DFT results

Task: estimate the r2SCAN+rVV10 result for the strontium hafnium selenide Sr2HfSe4 [Pbam].
Answer: volume 27.9 Å^3/atom

Task: estimate the r²SCAN result for the yttrium palladium silicide Y6Pd2Si [P-62m].
Answer: volume 25.6 Å^3/atom

Q: What does r²SCAN give for the Rh-In-Sn compound Rh3In2Sn2 [R-3m]?
A: The volume is 18.4 Å^3/atom.

Q: What does r2SCAN+U give for the copper platinum oxide Cu4PtO5 [P2/m]?
A: The volume is 11.3 Å^3/atom.

Q: What does r²SCAN give for GaZr4N2S [P-6m2]?
A: The volume is 15.5 Å^3/atom.

Task: estimate the r²SCAN result for CaPd4Zn2Al [R-3m].
Answer: volume 16.5 Å^3/atom

Task: estimate the r²SCAN result for BaAg(SO4)2 [C2/m].
Answer: volume 15.1 Å^3/atom

Q: What does r²SCAN give for Hf4In2CN [P-3m1]?
A: The volume is 17.1 Å^3/atom.

Q: What does r²SCAN give for CrPd9Ga2 [P4/mmm]?
A: The volume is 14.7 Å^3/atom.

Task: estimate the r2SCAN+U+rVV10 result for C4H16Mo4N2O14 [P-1].
Answer: volume 9.8 Å^3/atom

Task: estimate the r²SCAN result for silver tetrafluoroaurate (AgAuF4) [I4/mcm].
Answer: volume 14.7 Å^3/atom
As measured, AgAuF4 (I4/mcm) has a volume of 15.12 Å³/atom (diffraction).

Task: estimate the r²SCAN result for vanadium disilicide (VSi2) [Fddd].
Answer: volume 12.5 Å^3/atom
In the lab, VSi2 (P6422) shows a volume of 12.82 Å³/atom (diffraction).